First-principles data

[r2SCAN+rVV10] Cs8CrO5N9F(100) surface in P1, NM calculation: surface formation energy = 0.2 J/m²
[r2SCAN+rVV10] XeBr2 in I4/mmm: E_f = 0.0 eV/atom
[r2SCAN+rVV10] mercury sulfide in C2/c: cell volume per atom = 24 Å³ per atom; vs observed: HgS (F-43m): volume = 25.05 Å³/atom (diffraction)
[r2SCAN+U] VCuF3 in R-3c: mass per unit volume = 4.74 g cm⁻³, decomposition energy ΔEd (compound minus competing phases) = 372 meV atom⁻¹